DFT results

formula	symmetry	system	functional	remark	result	measured
AgRhSr₄	C2/c, #15	-	GGA-PBEsol	-	lowest optical phonon frequency at Γ (imaginary shown as negative) 32.09 cm-1	-
NbVO₄	C2/m, #12	(001) surface plane, 6.2 Å thick film	GAM	-	DOS within ~0.2 eV of EF 0.512 states/eV per atom; spin polarization ratio near the Fermi energy 100 %; largest local magnetic moment (spin contribution) 1.924 Bohr magnetons	-
Y3NiSn5	P-62m	(10-10) surface, 13.3 Å film	SG4	doubtful: it includes the strain energy of another functional's geometry	γ_surf 0.7 J/m2	-
Sn₂Zn₃CuPt	P6₃/mmc, #194	substitutional Pb impurity at the Sn site (Pb_Sn), 1 out of 12	r²SCAN	-	cell parameter a 4.309 angstrom; lattice parameter c 15.43 angstrom; mean dopant–neighbour distance over the 7 closest atoms 2.865 angstrom; change in cell volume per atom 0.705 %	-
Hg₄Cd₃STe₆	Cm, #8	-	Stillinger-Weber (force field)	-	volume 32 Å^3/atom	-
Ga₃NPAs	P3m1, #156	neutral vacant As site (Va_As) (site 1 of 2), supercell of 36 atoms	GGA-PBEsol	doubtful: the moment doesn't fit the electron count, so bands are partly filled on this k-mesh	total magnetization of the cell 0.875 Bohr magnetons; largest local magnetic moment (spin contribution) 0.146 Bohr magnetons	-
TaMo3CN3	P3m1	Si substituting for C, 1 in 4	r²SCAN	-	cell parameter a 2.911 angstrom; lattice parameter c 11.61 angstrom; mean dopant–neighbour distance over the 6 closest atoms 2.352 angstrom; change in cell volume per atom 3.152 %	-
FeNb₅	P4/mmm, #123	-	r²SCAN	-	volume 17 Å^3/atom	-
V₃TaO₁₀	P4̄m2, #115	substitutional N impurity at the O site (N_O) (next to 1 V), N doping level: 10%	r2SCAN+rVV10	-	total magnetization of the cell 1 Bohr magnetons; largest local magnetic moment (spin contribution) 0.582 Bohr magnetons	-
W₂Ta₂Se₇Te	Pm, #6	neutral Te-on-Ta antisite defect (Te_Ta) (next to 6 Se), supercell of 24 atoms	r2SCAN+rVV10	-	mean radial displacement of the defect's first coordination shell (positive outward) 0.145 angstrom; maximum atomic displacement in the host lattice 0.229 angstrom	-
ZnAg₂SiO₄	I4̄, #82	(100) surface plane, 12.4 Å thick film	MACE-MPA-0+D3(BJ) (machine-learned potential)	-	γ_surf 1.0 J/m2	-
SrZnO₂ (strontium zinc oxide)	R3̄m, #166	(112̄0) surface plane, 7.6 Å thick film	MACE-MPA-0+D3(BJ) (machine-learned potential)	-	γ_surf 0.8 J/m2	-
Zn₄IrY₅	P4/mmm, #123	-	SevenNet-l3i5 (machine-learned potential)	-	formation enthalpy -0.5 eV per atom	-
ZrHf₄S₉Se	P3m1, #156	neutral Hf self-interstitial (Hfᵢ), relative to the pure elements, supercell of 60 atoms	r²SCAN	doubtful: it includes the strain energy of another functional's geometry	defect formation energy -1.0 eV	-
Ir₃Ta₂Mg₂	R3̄m, #166	neutral vacant Ir site (Va_Ir) (11-fold site), relative to the pure elements, supercell of 28 atoms	r²SCAN	-	defect formation energy 3.5 eV	-
Ge₇Si₅	Pm, #6	neutral vacant Ge site (Va_Ge) (site 6 of 7), 24-atom cell, Si-rich growth conditions	MACE-MPA-0 (machine-learned potential)	-	defect formation energy 2.7 eV	-
CoTl₃Cl₅	I4/mcm, #140	neutral vacant Tl site (Va_Tl) (10-fold site), relative to the pure elements, supercell of 36 atoms	HSE	doubtful: it includes the strain energy of another functional's geometry	defect formation energy 3.1 eV	-
MgAgAs-type PtTiGe	-	-	PBEsol+DMFT	-	max. long-lived d moment (PM state) 0.000 Bohr magnetons; maximum short-time (τ = 0) d-shell moment 1.557 Bohr magnetons	-
TiTe2	P63mc	Bi substituting for Te (site 1 of 2), 1 in 16	LDA	-	ΔE_sub 1.2 eV	-
GaPtHf	P6̄2c, #190	substitutional Ta impurity at the Hf site (Ta_Hf), 1 out of 12	HSE	-	DOS within ~0.4 eV of EF 0.205 states/eV per atom	-
Mn2FeNi2	C2/m	-	BEEF-vdW	-	net magnetization 0.7 μB/atom	-
ScNbPt2Sn2	Pmn21	-	r²SCAN	-	formation enthalpy -1.0 eV per atom	-
RhIrHfSc	F4̄3m, #216	neutral vacant Rh site (Va_Rh), supercell of 32 atoms	r²SCAN	-	mean radial displacement of the defect's first coordination shell (positive outward) -0.048 angstrom; maximum atomic displacement in the host lattice 0.059 angstrom	-
Ga₃Sr₂	Fdd2, #43	substitutional Sn impurity at the Ga site (Sn_Ga) (10-fold site), 1 out of 18	BEEF-vdW	-	DOS within ~0.4 eV of EF 0.517 states/eV per atom	-
SnGeS₃	P2₁/c, #14	two-dimensional crystal, 1 ML	rev-vdW-DF2	-	EA 4.0 eV	-
AgFrF₅	C2/m, #12	(100) surface plane, 8.9 Å thick film	r²SCAN	-	DOS within ~0.2 eV of EF 0.070 states/eV per atom	-
CrNa₂F₄	P2₁/c, #14	(010) surface plane, 18.7 Å thick film	PBEsol+DMFT	-	max. long-lived d moment (PM state) 3.924 Bohr magnetons; maximum short-time (τ = 0) d-shell moment 3.951 Bohr magnetons	-
β-WB	Cmcm	(100) surface, 9.5 Å film	r2SCAN+rVV10	-	computed electronic band gap 0.0 eV	bulk WB (Cmcm): band gap 0 eV (a metal, no gap)
MoNb₅	Cmmm, #65	(010) surface plane, 13.7 Å thick film	PBEsol+DMFT	-	max. long-lived d moment (PM state) 0.151 Bohr magnetons; maximum short-time (τ = 0) d-shell moment 1.775 Bohr magnetons; effective mass enhancement 1.113	-
VCaGe₃	P6₃/mmc, #194	(112̄0) surface plane, 12.3 Å thick film	HISS	-	workfunction 4.6 eV	-
rhombohedral perovskite potassium niobate	-	substitutional Zn impurity at the Nb site (Zn_Nb), 1 out of 7	HSEsol	-	computed width of the largest electronic gap close to EF 3.079 eV; computed E_gap (HOMO-LUMO) 0.339 eV; total magnetization of the cell 3 Bohr magnetons; largest local magnetic moment (spin contribution) 0.410 Bohr magnetons	-
ZnCaBa	I4mm, #107	(110) surface plane, 13.6 Å thick film	r²SCAN	-	average nearest-neighbor distance ⟨dNN⟩ 3.202 angstrom; distance between the top and bottom atomic planes of the slab 11.66 angstrom; minimum nearest-neighbour distance 3.039 angstrom	-